rhombohedral Mg$_{2}$Zn$_{3}$STe$_{4}$ (R3m) by PBEsol+D3 → V/N 28 A^3/atom
tetragonal Zn$_{3}$S$_{2}$Te (I$\bar{4}$m2), +2.4% biaxial strain in the (001) plane by r2SCAN → energy difference ΔE with respect to the unstrained lattice 6.256 meV per atom, average in-plane stress (σ$_{xx}$ + σ$_{yy}$)/2 (tensile > 0) 1.873 GPa
cubic Re$_{3}$Ga (Fm$\bar{3}$m), on the lattice of Mn3Ga by PBEsol+SOC → DOS near E$_{F}$ (about ±0.2 eV) 0.862 states/eV per atom
tetragonal AgIn$_{3}$As$_{2}$S$_{2}$ (P$\bar{4}$m2) by HSE06 → formation energy -0.4 eV/atom
OsSi4P4 (P1) by HISS → computed direct band gap 2.938 eV
tetragonal ZnRh$_{3}$ (I4/mmm) by r2SCAN → ρ(300 K) 11 μΩ-cm
trigonal Sn$_{2}$S$_{2}$SeTe (P3m1), -1% uniaxial strain along [1-100] by LDA → DOS near E$_{F}$ (about ±0.2 eV) 0.236 states/eV per atom
tetragonal LiLu$_{2}$AuO$_{2}$Te$_{2}$ (P$\bar{4}$m2) by revTPSS → m$_{e}$* 0.76 m_0
copper, +1.5% biaxial strain in the (110) plane by PBEsol → V/N 12 A^3/atom [measured: unstrained Cu (Fm-3m): volume = 11.81 Å³/atom (diffraction)]
α-titanium, -1% uniaxial strain along [0001] by PBEsol → cell length a 2.911 Å, lattice constant c 4.540 Å, mass density 4.770 g/cm^3, mean NN distance 2.825 Å, shortest Ti–neighbor distance in the first coordination shell 2.825 Å, longest Ti–X distance (X = first-shell neighbor) 2.911 Å [measured: unstrained Ti (P63/mmc): density = 4.5 g/cm³ (298 K); unstrained Ti (hcp (A3), P63/mmc): a = 2.95, c = 4.7 Å]
trigonal SrMg$_{2}$P$_{2}$O$_{8}$ (P$\bar{3}$) by PBEsol → shear modulus (VRH average) 27.73 GPa, Hill-averaged Young's modulus 74.62 GPa, elastic constant C$_{11}$ 122.4 GPa, elastic constant C$_{12}$ 60.04 GPa, elastic constant C$_{13}$ 60.31 GPa
BaAl2Se2Te2 (Cccm) by r2SCAN (remark: without LO-TO splitting) → top zone-centre optical mode 402 cm⁻¹
trigonal Sc$_{3}$HfAl$_{8}$ (P3m1) by PBEsol → bulk modulus 100 GPa
monoclinic Al$_{2}$GeSi (Cm) by PBEsol → average nearest-neighbor distance at the 8-coordinate Al site 2.752 Å
monoclinic AgHg$_{2}$ScSe$_{3}$S (Cm), on the lattice of AgHg2GaSe3S by r2SCAN → mean NN distance 2.514 Å, average nearest-neighbor distance at the 4-coordinate Sc site 2.524 Å
orthorhombic K$_{2}$Li$_{2}$ZrTe$_{4}$ (C222) by rev-vdW-DF2 → directional harmonic mean hole mass ⟨1/m$_{h}$*⟩⁻¹ 0.608 m_0
monoclinic Cd$_{2}$Zn (C2/m) by HSE06 → bulk modulus 50 GPa
tetragonal CaCo$_{2}$Si$_{2}$ (I4/mmm) by PBEsol → 300 K lattice-scattering resistivity in the basal plane 14.12 μΩ-cm, phonon-limited resistivity along the c axis at room temperature 8.700 μΩ-cm, e-ph coupling constant 0.178, electron mean free path at room temperature 13.42 nm
rhombohedral AlB (R$\bar{3}$m) by r2SCAN → ρ(300 K) 4 μΩ-cm
hexagonal Ba$_{3}$As$_{2}$Bi (P$\bar{6}$2m) by optB88-vdW (remark: doubtful: the gap is so narrow that the bands may be crossed or inverted) → computed E$_{g}$ 0.0 eV
monoclinic Fe$_{2}$Co (C2/m) by SevenNet-l3i5 (machine-learned potential) → V/N 12 A^3/atom
rhombohedral PbMgSeTe (R3m) by PET-MAD-S 1.6 (machine-learned potential) (remark: doubtful) → orientation-averaged phonon thermal conductivity at room temperature 1.094 W m⁻¹ K⁻¹, basal-plane (⊥ c) lattice thermal conductivity at room temperature 1.087 W m⁻¹ K⁻¹, c-axis component of the lattice thermal conductivity tensor at room temperature 1.107 W m⁻¹ K⁻¹, average lattice thermal conductivity of the isotopically pure crystal at room temperature 1.097 W m⁻¹ K⁻¹
orthorhombic MnCd$_{3}$O$_{4}$ (Pmmm) by HSE06 → formation energy -1.2 eV/atom
tetragonal Au$_{3}$AgCu$_{2}$ (P4/mmm) by r2SCAN → mass density 14.78 g/cm^3, mean NN distance 2.713 Å, cell length a 2.888 Å, lattice constant c 11.13 Å, avg. 1NN shell distance (Au site) 2.833 Å